Within GFN1-xTB (tight binding), rhombohedral Bi3SbTe6 [#160] ((0001) in-plane biaxial strain of -2.4%) is found to have an E(ε) − E(0) of 6.540 meV/atom and an average in-plane stress (tensile positive) of -1.469 GPa. Within PET-OMat-S (machine-learned potential), orthorhombic BaSn [#63] is found to have a mean atomic volume of 41 Å^3/atom. As measured, BaSn (Cmcm) has a volume of 38.53 Å³/atom (diffraction). monoclinic Li3SbNi2O6 [#12] (C2/m ordering, 56% unlike pairs) was studied in HSEsol (remark: doubtful: it includes the strain energy of another functional's geometry), where its energy difference ΔE with respect to the C2/m arrangement having 67% dissimilar-atom pairs equals 47.00 meV/atom. Within PBE, zinc blende ZnS [#216] is found to have a theoretical Eg (direct) of 2.016 eV. As measured, it has a band gap of 3.68 eV (zinc blende, direct, bulk).